DFT results

Within PBE+U, orthorhombic Rb<sub>3</sub>Fe<sub>2</sub>O<sub>4</sub> (space group Fdd2) is found to have an energy of formation of -1.54 eV per atom.

PbSi3C4 (space group P3m1) was studied in r²SCAN0, where its computed smallest direct gap equals 2.731 eV.

Within PBE, cubic ordered K<sub>0.5</sub>Rb<sub>0.5</sub>Au (space group Fm-3m) is found to have a longitudinal speed of sound in a polycrystal of 1.921 km/s, a transverse speed of sound in a polycrystal of 1.082 km/s and an elastic Debye temperature of 109.8 K.

LaYHf2O7 (space group Imma) (-1% biaxial strain in the (100) plane) was studied in SevenNet-l3i5 (machine-learned potential), where its volume equals 13.6 Å³ per atom.

hcp cobalt metal (+2% biaxial strain in the (0001) plane) was studied in MACE-MPA-0 (machine-learned potential), where its volume equals 11.2 Å³ per atom. Experimentally, unstrained Co (P63/mmc) has a volume of 11.07 Å³/atom (diffraction).

tetragonal LaYSc<sub>2</sub>O<sub>6</sub> (space group P4/mmm) was studied in SevenNet-0 (machine-learned potential), where its lowest optical phonon at the zone centre (negative if imaginary) equals -296.6 cm⁻¹.

tetragonal ordered GaP<sub>0.4</sub>As<sub>0.6</sub> (space group I-4m2) (-1% uniaxial strain along [100]) was studied in PBE, where its volume equals 22.4 Å³ per atom.

Within LDA, cubic AuScZn<sub>2</sub> (space group Fm-3m) is found to have a computed band gap of 0.00 eV.

Within r2SCAN, hexagonal Ru<sub>7</sub>Ag<sub>3</sub> (space group P-6m2) (on the lattice of Ru7Rh3) is found to have a density of states within about 0.2 eV of the Fermi level of 0.629 states/eV per atom.

Within PBE+D3(BJ), tetragonal Mg<sub>3</sub>Sn<sub>5</sub>O<sub>8</sub> (space group P4mm) is found to have a volume of 17.2 Å³ per atom.

Within PBE, orthorhombic PtPdGeSi (space group Pmc2<sub>1</sub>) is found to have an energy of formation of -0.51 eV per atom.

Within PBEsol, rhombohedral Ga<sub>7</sub>P<sub>3</sub>Sb<sub>4</sub> (space group R3m) (+1% uniaxial strain along [0001]) is found to have an energy relative to the unstrained cell of 0.818 meV/atom and a uniaxial stress, positive in tension of 1.155 GPa.

Within r2SCAN, Sr2TiSnO6 (space group P4/mmm) (remark: doubtful: it includes the strain energy of another functional's geometry) is found to have an energy of formation of -2.99 eV per atom.

NiSnAs2 (space group R3m) (+2% uniaxial strain along [11-20]) was studied in r2SCAN, where its computed band gap equals 0.00 eV.

Within r2SCAN, tetragonal MoCo (space group P4/mmm) is found to have a volume of 12.7 Å³ per atom.

orthorhombic AgCuAl<sub>2</sub> (space group Pmm2) was studied in PBE, where its lowest optical phonon at the zone centre (negative if imaginary) equals 88.90 cm⁻¹.

Within Vashishta (force field), monoclinic silicon dioxide (space group C2) is found to have a volume of 16.9 Å³ per atom. Measurements on SiO2 (P3221) find a volume of 12.57 Å³/atom (diffraction).

cubic MnRu<sub>2</sub>Ge (space group Fm-3m) was studied in PBE, where its density equals 10.14 g/cm³, its mean distance to the nearest neighbour equals 2.598 Å, its lattice constant a equals 6.000 Å and its mean distance from the Ru site to its 8 nearest neighbours equals 2.598 Å. Experiment gives MnRu2Ge (Fm-3m) a = 5.985 Å (powder).

spinel ZnIn2O4 (space group Fd-3m) (+1.2% uniaxial strain along [001]) was studied in HSE06@PBE, where its computed smallest direct gap equals 2.610 eV.

Within SCC-DFTB (tight binding), elemental silicon-XII is found to have a shear modulus (Hill average) of 61.92 GPa, a Young's modulus (Hill average) of 154.0 GPa, an energy relative to the Cmcm structure of 98.11 meV/atom, a Poisson's ratio (Hill average) of 0.244 and a Vickers hardness (empirical estimate) of 9.350 GPa. Experiment gives Si (Fd-3m) a shear modulus of 63.7 GPa (300 K, sqrt(C44(C11-C12)/2) from single-crystal constants) and a Poisson's ratio of 0.23 (polycrystal). Experiment gives Si (amorphous) a Knoop hardness of 1183 kgf/mm². Experiment gives Si (phase not stated) a Young's modulus of 160 GPa (membrane material).

Within HSE06, tetragonal ZnGeO<sub>2</sub> (space group P4/nmm) is found to have a computed band gap of 0.00 eV.

MnFe4Pt2Pd3 (space group Pm) was studied in PET-OMat-S (machine-learned potential), where its shear modulus (Hill average) equals 72.02 GPa, its Young's modulus (Hill average) equals 187.6 GPa, its Poisson's ratio (Hill average) equals 0.302, its longitudinal speed of sound in a polycrystal equals 4.674 km/s, its transverse speed of sound in a polycrystal equals 2.488 km/s and its elastic Debye temperature equals 342.6 K.

rhombohedral aluminium oxide (space group R3m) (-3% biaxial strain in the (0001) plane) was studied in PBEsol, where its hole mass (harmonic mean over directions) equals 0.780 m_e, its energy relative to the unstrained cell equals 32.14 meV/atom and its mean in-plane stress, positive in tension equals -19.78 GPa.

tetragonal Cu<sub>2</sub>CdZrSe<sub>4</sub> (space group I-42m) was studied in r2SCAN, where its lowest optical phonon at the zone centre (negative if imaginary) equals 44.09 cm⁻¹.